HISS run on wurtzite-derived ZnSiN2, biaxial ε∥ = +1%, (001) plane finished: theoretical Eg = 5.60 eV
DD-PBE0 run on orthorhombic Mg4ZnO5 in Immm, orthorhombic finished: theoretical Eg = 6.24 eV
SCAN run on tetragonal BaPdGe3 in I4mm, tetragonal, pressure: 0.5 GPa finished: theoretical Eg = 0.00 eV
PBEsol run on monoclinic SnHgS2 in C2, monoclinic (remark: doubtful: the gap is so narrow that the bands may be crossed or inverted) finished: theoretical Eg = 0.03 eV
BLYP run on Ti3MoIr2 in Cmmm, +1% biaxial strain in the (001) plane finished: theoretical Eg = 0.00 eV
HSE03 run on Co2PdSn4 in R-3m, +0.75% biaxial strain in the (0001) plane finished: theoretical Eg = 0.00 eV
HSE06 run on rhombohedral Na2TlInF6 in R3, rhombohedral, +3% [0001]/[11-20] shear strain finished: theoretical Eg = 5.23 eV
HSE06 run on monoclinic Cd4Hg2Se2Te3S in C2, monoclinic finished: theoretical Eg = 0.90 eV
DSH run on Li3TaS3Te in R3m finished: theoretical Eg = 4.71 eV
PBEsol run on orthorhombic CrWPt8Pd2 in Fmmm, orthorhombic finished: theoretical Eg = 0.00 eV
HSE06 run on tetragonal K2SeI4 in I4/mmm, tetragonal, +1.12% [001]/[110] shear strain finished: theoretical Eg = 2.17 eV
DD-r2SCANH run on monoclinic Pb4Cd2S3Se3 in C2/m, monoclinic finished: theoretical Eg = 1.04 eV
DD-RSH-CAM run on rhombohedral TlCuAgInCl6 in R3, rhombohedral finished: theoretical Eg = 5.06 eV
RS-DDH run on orthorhombic LaAuOS in Cmme, orthorhombic finished: theoretical Eg = 1.67 eV
optB88-vdW run on tetragonal TiVGe in P4/nmm, tetragonal finished: theoretical Eg = 0.00 eV
HSE12s run on tetragonal TaW in P4/nmm, tetragonal finished: theoretical Eg = 0.00 eV
r2SCAN-L run on hcp Ru finished: theoretical Eg = 0.00 eV [expt.: band gap 0 eV (a metal, no gap)]
HSE06 run on MgSn2 in C2/c finished: theoretical Eg = 0.00 eV
HSEsol run on orthorhombic Hf3TaCN3 in Pmmm, orthorhombic finished: theoretical Eg = 0.00 eV
BLYP+D3(BJ) run on monoclinic Cd4MgZnSe5Te in Cm, monoclinic finished: theoretical Eg = 0.87 eV
CAM-B3LYP run on rhombohedral Zn3InAlSe6 in R3, rhombohedral finished: theoretical Eg = 4.94 eV
HISS run on VPt2S3Se3 in P3m1 finished: theoretical Eg = 0.00 eV
LDA run on orthorhombic In4P3As in Amm2, orthorhombic finished: theoretical Eg = 0.22 eV
r2SCAN+D3(BJ)-ATM run on monoclinic SrZn2F6 in C2/m, monoclinic, (001) plane strained biaxially by +2.4%, remaining dimensions unchanged finished: theoretical Eg = 5.09 eV
HSE06 run on rhombohedral Mg2AlGa3O8 in R-3m, rhombohedral finished: theoretical Eg = 5.38 eV
HSE06 run on orthorhombic MgCa2S3 in Immm, orthorhombic finished: theoretical Eg = 3.66 eV
HSE06 run on YNaSTe in R3m finished: theoretical Eg = 1.98 eV
HSE06 run on Ta4SiCN2 in Pmm2 finished: theoretical Eg = 0.00 eV
LDA run on low-temperature orthorhombic NaCN in Pmmn finished: theoretical Eg = 4.90 eV
DD-RSH-CAM run on tetragonal Cd2TeSe in P-4m2, tetragonal finished: theoretical Eg = 1.19 eV
r2SCANh run on rhombohedral Ba4CaSe5 in R-3m, rhombohedral, lattice parameters set to Ba4CaTe5 values finished: theoretical Eg = 3.08 eV
LDA run on monoclinic LiYCl4 in C2/m, monoclinic finished: theoretical Eg = 3.59 eV